## (Ca, Ti) co-doped layered hexagonal GaN with 4.17% Ca and 4.17% Ti on the cation sites, layers held flat, relaxed lattice parameters and positions (zero stress), one Ga44Ca2Ti2N48 SQS, no configurational averaging
LDA results
remark: not checked against measurements
unit-cell edge length a: 3.315 Å
lattice parameter c: 4.627 Å

## rutile TiO2, (110) film strained 50% of the way to the lattice of IrO2, space group Cmm2, the ideal rutile cell's axes a ≤ b
r²SCAN+rVV10 results
remark: not checked against measurements
unit-cell edge length a: 4.534 Å
b: 4.534 Å
c: 3.056 Å
Vf.u.: 31.41 Å^3
largest cell-angle deviation Δθ_max from 90°: 0.1 °

## cubic Pt3Bi2Se2 in #199
r²SCAN results
lattice parameter along the a axis: 8.608 Å
expt.: a = 8.493 Å (powder X-ray diffraction)

## zinc blende GaN with Zn on 18.8% of the cation sites and compensating vacancies on 6.25% of the N sites, stress-free, one quasi-random Ga39Zn9N45 cell
r²SCAN results
remark: not checked against measurements
unit-cell edge length a: 4.545 Å

## hexagonal wurtzite GaN, film orientation (0001), biaxial strain ε = +1%
LDA results
remark: not checked against measurements
unit-cell edge length a: 3.184 Å
lattice parameter c: 5.116 Å

## wurtzite GaN alloyed with In at 8.33% of the cation sites, relaxed lattice parameters and positions (zero stress), one Ga44In4N48 SQS, no configurational averaging
PBEsol results
remark: not checked against measurements
unit-cell edge length a: 3.212 Å
lattice parameter c: 5.228 Å

## rock salt Al0.75Sc0.25N with P on 8.33% of the anion sites, relaxed lattice parameters and positions (zero stress), one Al36Sc12P4N44 SQS, no configurational averaging
PBEsol results
remark: not checked against measurements
unit-cell edge length a: 4.289 Å

## Cu2Cd Laves phase in #194
r²SCAN results
lattice parameter along the a axis: 4.973 Å
c: 8.0022 Å
expt.: a = 4.96, c = 7.98 Å (C14)

## planar-constrained hexagonal h-Al0.75Sc0.25N doped with Hf on 6.25% of cation sites and charge-balanced by 2.08% cation vacancies, relaxed lattice parameters and positions (zero stress), one Al32Sc12Hf3N48 SQS, no configurational averaging
LDA results
remark: not checked against measurements
unit-cell edge length a: 3.404 Å
lattice parameter c: 4.246 Å

## Pca2₁ HfO2 with 6.25% Y on cation sites, compensated by vacancies on 1.56% of O sites, (111) film, -2% epitaxial strain, one Hf30Y2O63 SQS supercell
r²SCAN+rVV10 results
remark: not checked against measurements
unit-cell edge length a: 5.194 Å
lattice parameter b: 5.000 Å
lattice parameter c: 5.051 Å

## tetragonal CaAu2Ge2 in #139
r²SCAN results
lattice parameter along the a axis: 4.449 Å
c: 10.329 Å
expt.: a = 4.43, c = 10.23 Å (ThCr2Si2 type, X-ray diffraction)

## Pca2₁ Hf0.5Zr0.5O2 with 3.12% Sr on cation sites, compensated by vacancies on 1.56% of O sites, (001) film, 0% epitaxial strain, one Zr16Hf15SrO63 SQS supercell
r²SCAN+rVV10 results
remark: not checked against measurements
unit-cell edge length a: 5.262 Å
lattice parameter b: 5.046 Å
lattice parameter c: 5.087 Å

## layered hexagonal (held flat) ZnO with Na on 16.7% of the cation sites and Al on 16.7% of the cation sites, stress-free, one quasi-random Zn32Na8Al8O48 cell
PBEsol results
remark: not checked against measurements
unit-cell edge length a: 3.464 Å
lattice parameter c: 4.353 Å

## LiPtGa2 in Fm-3m
RPBE results
lattice parameter along the a axis: 6.231 Å
expt.: a = 6.055 Å (filled CaF2 type)

## TiO2 in its anatase form, (100) film at -1% biaxial strain, space group Imma, the ideal anatase cell's axes
r²SCAN+rVV10 results
remark: not checked against measurements
unit-cell edge length a: 3.806 Å
b: 3.737 Å
c: 9.433 Å
Vf.u.: 33.54 Å^3

## wurtzite AlN co-doped with Mg (25% of cation sites) and Ge (25% of cation sites), relaxed lattice parameters and positions (zero stress), one Al24Mg12Ge12N48 SQS, no configurational averaging
LDA results
remark: not checked against measurements
unit-cell edge length a: 3.153 Å
lattice parameter c: 5.048 Å